Compound, Space group, Method, Remark, Result, measured
tellurobismuthite (bismuth(III) telluride), -, PBE0, -, K0 17 GPa, bulk modulus 37.4 GPa (at room temperature)
Li2In2SiS6, Cc, HSE06+D3, -, formation enthalpy -1.0 eV/atom, -
CrOCl, Pmmn, B3LYP, it relaxed far from the starting structure, theoretical band-gap energy 3.5 eV, band gap 2.8 eV
wurtzite indium(III) nitride, -, LAK, -, K0 134 GPa, "bulk modulus 125.5 GPa (wurtzite, fitted with unusually high pressure derivative 12.7, angle-dispersive X-ray diffraction)"